Simulation summary

orthorhombic LiCuNpS3 (Cmcm, No. 63) by r2SCAN shifted to the HSE06 gap → refractive index at long wavelengths 2.65, electronic permittivity 7.03, refractive index at 589 nm 3.29, birefringence at long wavelengths 0.376, birefringence at 589 nm 0.970, onset of direct absorption at 1 per μm 2.04 eV
hexagonal PtTe2 (P6_3mc, No. 186) by r2SCAN+rVV10 → volume 26 Å³ per atom; vs measured: PtTe2 (P-3m1): volume 24.43 Å³/atom (diffraction)
orthorhombic FrCoO2 (Cmcm, No. 63) by r2SCAN+U → electron density of states mass 3.9 m_e, effective density of conduction states at 300 K 2e+20 per cm³, distance to the next conduction band of its spin 0.19 eV, hole mass 6.8 m_e, hole density of states mass 13 m_e, effective density of valence states at 300 K 1.2e+21 per cm³
tetragonal Rh4AuIn5 (P4/mmm, No. 123) by r2SCAN → mean Bader charge (Rh) -0.70 e, mean Bader charge (Au) -0.71 e, mean Bader charge (In) 0.70 e
triclinic Mg2Ag2Au5 (P-1, No. 2) by r2SCAN → formation energy -0.3 eV per atom
triclinic C16H20NiO10 (P-1, No. 2) by r2SCAN+rVV10 → volume 8 Å³ per atom; vs measured: volume 8.92 Å³/atom (293 K, diffraction)
triclinic BeSb2F12 (P1, No. 1) by r2SCAN+rVV10 → electron mass within layers 0.91 m_e, electron density of states mass 0.88 m_e, effective density of conduction states at 300 K 2.1e+19 per cm³, distance to the next conduction band 0.90 eV, hole mass 19 m_e, hole mass within layers 13 m_e
LaTi(PO4)2 (C2) by r2SCAN+U shifted to the HSE06 gap → onset of direct absorption at 1 per μm 4.06 eV, calculated onset above band gap 0.66 eV, onset of direct absorption at 10 per μm 6.22 eV, direct absorption at 589 nm 0.00 per μm, efficiency of an ideal solar cell 0.5 μm thick by direct absorption 0.3 %
monoclinic Ba8Pd2Pt (C2/m, No. 12) by r2SCAN → states at the Fermi level per eV per atom of its element (Ba 5d) 0.72, states at the Fermi level per eV per atom of its element (Pd 4d) 0.058, states at the Fermi level per eV per atom of its element (Pt 5d) 0.041
triclinic BaCa2AgF8 (P-1, No. 2) by r2SCAN → nearest neighbours (Ag–F) 2.08 Å, nearest neighbours (Ca–F) 2.29 Å, nearest neighbours (Ba–F) 2.53 Å
monoclinic Li2BaGeSe3S (Cm, No. 8) by r2SCAN+rVV10 → field gradient Vzz (Li) 0.166 ×10²¹ V/m², field gradient's asymmetry (Li) 0.13, quadrupole coupling size (Li) 0.161 MHz, highest NQR line (Li) 0.081 MHz, field gradient Vzz (Ba) -2.32 ×10²¹ V/m², field gradient's asymmetry (Ba) 0.34
monoclinic Rb2K3AgBr6 (C2/m, No. 12) by r2SCAN+rVV10 shifted to the HSE06 gap → refractive index at 589 nm (along b) 1.70, refractive index at 589 nm (at 50° from a) 1.70, refractive index at 589 nm (at 30° from c) 1.71
cubic KEuHgSb (F-43m, No. 216) by r2SCAN+rVV10 → nearest neighbours (Eu–Hg) 3.43 Å, nearest neighbours (K–Hg) 3.43 Å, nearest neighbours (K–Sb) 3.43 Å
LiSr4Ag3 (Pmm2) by r2SCAN → electrons per atom (filled shells, Ag 4d) 9.9, band centre from the Fermi level (filled shells, Ag 4d) -4.97 eV
tetragonal Sr2Au4Ge3As (P-4m2, No. 115) by r2SCAN → absorption of a small sphere in water (400 to 700 nm) 22 μm²/μm³, absorption of a small sphere in water (700 to 1350 nm) 6.2 μm²/μm³
orthorhombic Sr2Ir2Zn (Immm, No. 71) by r2SCAN → absorption of a small sphere in water (400 to 700 nm) 17 μm²/μm³, absorption of a small sphere in water (700 to 1350 nm) 6.0 μm²/μm³